Calculated properties

Within r2SCAN+rVV10, SrBiBS₄ (C2/m) is found to have an E_form of -1.1 eV atom⁻¹.
Within DFT (r2SCAN), Ba₃(CO₃)Cl₄ (Pnma) is found to have an E_form of -2.7 eV atom⁻¹.
ZnCoF₆ (R-3) was studied in r2SCAN+U, where its E_form equals -2.1 eV atom⁻¹.
MnCrF₅ (C2/c) was studied in r2SCAN+U, where its E_form equals -3.0 eV atom⁻¹.
When BaPb (Cmcm) is measured, the formation enthalpy is -150 kJ/mol. BaPb (Cmcm) was studied in DFT (r2SCAN), where its E_form equals -0.8 eV atom⁻¹.
Within hybrid DFT (HSE06), delafossite CuGaO₂ is found to have an E_form of -1.4 eV atom⁻¹.
Within HSEsol, CdV₂O₆ (Pbcn) is found to have an E_form of -2.2 eV atom⁻¹.
Within DFT (r2SCAN), YHf₂N₃ (P-3m1) is found to have an E_form of -2.0 eV atom⁻¹.
Experimentally, SrHfO3 (Pnma) has a formation enthalpy of -1784 kJ/mol (298 K, Kubaschewski's thermochemical tables). SrHfO3 (Pnma) was studied in r2SCAN+rVV10, where its E_form equals -3.7 eV atom⁻¹.
MnCoB₂ (Pmc2₁) was studied in DFT (r2SCAN), where its E_form equals -0.3 eV atom⁻¹.
In experiments on SrSeO4 (monoclinic, P21/c), the formation enthalpy is -1156 kJ/mol. Within r2SCAN+rVV10, SrSeO₄ (I4₁/a) is found to have an E_form of -1.9 eV atom⁻¹.
Within DFT (r2SCAN), Tm₃Al₅O₁₂ (Ia-3d) is found to have an E_form of -3.6 eV atom⁻¹.
Hf₄AlC₃ (P6₃/mmc) was studied in DFT (r2SCAN), where its E_form equals -0.9 eV atom⁻¹.
Sc₅Se₄S (R-3m) was studied in DFT (r2SCAN), where its E_form equals -1.9 eV atom⁻¹.
YMg₂In₃ (P4/mmm) was studied in DFT (r2SCAN), where its E_form equals -0.4 eV atom⁻¹.
Tm₅Pt₂Te₂ (Cmce) was studied in hybrid DFT (HSE06), where its E_form equals -1.4 eV atom⁻¹.
La₂ScAl₃ (R-3m) was studied in DFT (r2SCAN), where its E_form equals -0.5 eV atom⁻¹.
tetragonal TlInSe₂ (I4/mcm) was studied in DFT (r2SCAN), where its E_form equals -0.7 eV atom⁻¹.
Within DFT (r2SCAN), Rh₃ZnB (Pm-3m) is found to have an E_form of -0.2 eV atom⁻¹.
Within DFT (r2SCAN), WRu₄Ga₃ (R-3m) is found to have an E_form of -0.3 eV atom⁻¹.
Ni₂N (P4/mmm) was studied in r2SCAN+rVV10, where its E_form equals 0.1 eV atom⁻¹.
Sc₅In₃ (P6₃/mcm) was studied in DFT (r2SCAN), where its E_form equals -0.5 eV atom⁻¹.
Within HSE06+D3, InSbS₃ (Pnma) is found to have an E_form of -0.5 eV atom⁻¹.
Within r2SCAN+U, Fe₃₈O₃₉ (P-1) is found to have an E_form of -1.4 eV atom⁻¹.